First-principles data

AgSrN in P42/mmc, C substituting for N, 1 in 8 / GGA-PBE / unit-cell edge length a: 4.098 Å / c lattice constant: 7.268 Å / average nearest-neighbor distance at the 2-coordinate dopant site: 2.010 Å / volumetric strain based on volume per atom: 0.682 %
2H-WSSe, two-dimensional (2D) nanosheet, 1L / GGA-PBE (remark: doubtful) / electron affinity (EA): 3.25 eV
Al1 Co2 Cu2 in Imm2, (110) surface, 8.3 Å thick film / r²SCAN (remark: doubtful: it includes the strain energy of another functional's geometry) / surface energy γ: 1.65 J/m^2
I4 S1 Sb4 Se3 in Pm / PBE+D3(BJ) / ΔH<sub>f</sub>: -0.50 eV atom⁻¹
Ba1 I1 O2 Sc1 in Cmcm, (100) surface, 9.1 Å thick film / GGA-PBEsol / valence band maximum below the vacuum level: 4.37 eV
wurtzite ZnSe, neutral zinc vacancy, 36-atom supercell / GGA-PBEsol / average outward movement of the atoms coordinating the defect site: -0.145 Å / maximum host-atom displacement Δr<sub>max</sub>: 0.192 Å
S1 Se1 Zr1 in P3m1, two-dimensional (2D) nanosheet, 3-layer stack / PBE+D3(BJ) / electron affinity (EA): 5.25 eV
S4 Ti1 Zr1 in P2<sub>1</sub>/m, (010) surface, 7.3 Å thick film / GGA-PBE / valence band maximum below the vacuum level: 6.07 eV
Cd1 Hg2 S3 in P3m1, copper on the cadmium site, 1 out of 4 / GGA-PBE (remark: doubtful: the moment doesn't fit the electron count, so bands are partly filled on this k-mesh) / net spin magnetic moment per cell: 0.649 Bohr magnetons / maximum site-projected spin moment: 0.184 Bohr magnetons
rutile TiO<sub>2</sub> in P4<sub>2</sub>/mnm, (101) surface, 9.9 Å thick film / GGA-PBEsol / valence band maximum below the vacuum level: 6.75 eV [experiment: TiO2 (P42/mnm): ionisation energy = 8.2 eV ((110) face)]
B4 C2 S1 Se1, two-dimensional (2D) nanosheet / DFT-LDA (remark: doubtful: the cell and its end members may not have kept one structure) / mixing energy relative to isostructural B<sub>2</sub>CSe and B<sub>2</sub>CS sheets: -6.560 meV/atom
zinc-blende InSb in F-43m, (110) surface, 13.7 Å film / DFT-LDA / electron affinity (EA): 4.18 eV [experiment: electron affinity = 4.59 eV (single crystal, (110) face, photoelectric threshold minus gap)]
Sc4InN5 in R-3m / DFT-LDA / unit-cell edge length a: 3.173 Å / c lattice constant: 38.51 Å
γ-LiAlO<sub>2</sub>, (001) surface, 9.4 Å thick film / SevenNet-l3i5+D3(BJ) (machine-learned potential) / surface energy γ: 1.95 J/m^2
Hf1 Ni1, (001)-oriented slab, ~10 Å thick / GGA-PBE / vacuum work function: 4.03 eV
CoSbS in P213, (001) surface, 11.5 Å film / DFT-LDA (remark: doubtful: it includes the strain energy of another functional's geometry) / surface energy γ: 1.32 J/m^2
Cd3 Sc1 in P6<sub>3</sub>/mmc, (0001) surface, 4.8 Å thick film / rev-vdW-DF2 / electronic DOS in a window of about ±0.2 eV centered on the Fermi energy: 1.259 states/eV per atom
Cd3 S3 Se1 Zn1 in Ima2, neutral sulfur antisite on the selenium site, 32-atom supercell / r²SCAN / calculated largest eigenvalue gap in the neighborhood of the Fermi level: 1.548 eV / calculated gap between the highest occupied and lowest unoccupied levels: 1.548 eV
In1 N2 Sc1 in R-3m, sulfur on the nitrogen site, 1 out of 14 / GGA-PBEsol / unit-cell edge length a: 3.286 Å / c lattice constant: 15.88 Å / average nearest-neighbor distance at the 6-coordinate dopant site: 2.505 Å / volumetric strain based on volume per atom: 4.169 %
Al1 N2 Y1 in P3m1, (11-20) surface, 6.9 Å thick film / PBE0@PBE / calculated lowest direct bandgap: 3.584 eV
B1 In2 Sb3 in Imm2, (100) surface, 4.2 Å thick film / GGA-PBEsol / surface energy γ: 0.39 J/m^2
CuPt-ordered InGaSb2 in R3m, (11-20) surface, 8.9 Å film / PET-MAD-S 1.6 (machine-learned potential) / surface energy γ: 0.47 J/m^2
Ir1 Ni1 Si2 in Pmn2<sub>1</sub> / DFT-LDA (remark: doubtful: it includes the strain energy of another functional's geometry) / ΔH<sub>f</sub>: -0.67 eV atom⁻¹
Au3 Nb1 S1 Se3 in R3m / GGA-PBE / unit-cell edge length a: 8.514 Å / c lattice constant: 10.75 Å
2H-WS<sub>2</sub> in P6<sub>3</sub>/mmc, two-dimensional (2D) nanosheet, 3-layer stack / rev-vdW-DF2 / electron affinity (EA): 4.22 eV [experiment: WS2 (R3m): electron affinity = 3.62 eV (film, 1 layer, inverse photoemission with UPS)]
rock-salt ScN in Fm-3m, (001) surface, 15.8 Å film / GGA-PBEsol / electronic DOS in a window of about ±0.2 eV centered on the Fermi energy: 0.016 states/eV per atom
N2 Nb1 Ta1 in P-6m2, vanadium on the tantalum site, dopant: V, 25% / GGA-PBEsol / electronic DOS in a window of about ±0.4 eV centered on the Fermi energy: 0.217 states/eV per atom
As2 Fe2 Sr1 in I4/mmm, (101) surface, 11.3 Å thick film / r²SCAN (remark: doubtful) / vacuum work function: 4.36 eV
In, (111) film, about 9 Å thick, with Ag for the outermost In / GGA-PBE / electronic DOS in a window of about ±0.2 eV centered on the Fermi energy: 0.360 states/eV per atom
Al1 Ga1 Sb2 in P-4m2 / GGA-PBEsol / unit-cell edge length a: 4.343 Å / c lattice constant: 6.139 Å / crystal density: 4.880 g cm⁻³ / average nearest-neighbor distance: 2.656 Å / Sb–neighbour distance averaged over the 4 closest atoms: 2.659 Å
rock-salt PbSe in Fm-3m, (110) surface, 6.6 Å film / revTPSS / vacuum work function: 4.39 eV
C5 Nb1 Ta2 V2 in Immm, (010) surface, 6.6 Å thick film / PET-OMat-S (machine-learned potential) / surface energy γ: 1.18 J/m^2